DFT results

| Crystal | Space group | Case | Functional | Result | experimental value |
|---|---|---|---|---|---|
| Ba3Ga2O6 | No. 15 | - | DFT-r2SCAN | calculated band gap 3.46 eV | - |
| PtGeSb | Pbca | - | DFT-r2SCAN | density 10.61 g/cm³; energy above competing phases -32 meV/atom; cohesive energy 4.50 eV/atom | - |
| Ba3Fe3Ge2NbO14 | P321 | - | r²SCANh | calculated band gap 3.49 eV | - |
| BaCuTe2 | No. 129 | (111) surface | DFT-r2SCAN | work function 4.50 eV | - |
| Li2HgSiSe4 | I-42m | - | DFT-r2SCAN | magnetic moment 0.00 μB/atom | - |
| In15Ge16ReTe48 | No. 5 | - | r²SCAN+rVV10 | bulk modulus 27 GPa | - |
| TlIn7Te4Se16 | I-4 | - | DFT-r2SCAN | electronic permittivity by r2SCAN 9.50 | - |
| LuPtP | No. 62 | (210) surface | DFT-r2SCAN | surface energy 0.95 J/m2 | - |
| ordered Ta0.5Nb0.5 | No. 65 | - | DFT-r2SCAN | shear modulus 49 GPa; Young's modulus 136 GPa | - |
| Ni3PdSi4 | No. 11 | (016) surface, NSP calculation | DFT-r2SCAN | work function 4.69 eV | - |
| CuZn2InS4 | No. 31 | - | DFT-r2SCAN | formation energy -0.80 eV/atom | - |
| TiSn2O4 | No. 135 | - | DFT-r2SCAN | magnetic moment 0.00 μB/atom | - |
| Bi2GeO5 | No. 36 | - | HSE06 with spin-orbit coupling | excess of the least direct gap over the band gap with spin-orbit coupling in HSE06 0.23 eV | - |
| LaMg3Al8 | P3m1 | - | DFT-r2SCAN | magnetic moment 0.00 μB/atom | - |
| defect chalcopyrite zinc aluminum telluride | - | - | HSE06 with spin-orbit coupling where it matters, averaged at 300 K, over all directions | mean hole mass in HSE06 0.63 mₑ | - |
| BaSiN2 | No. 64 | - | DFT-HSE06 | calculated band gap 4.15 eV | band gap 4.1 eV (powder, diffuse reflectance) |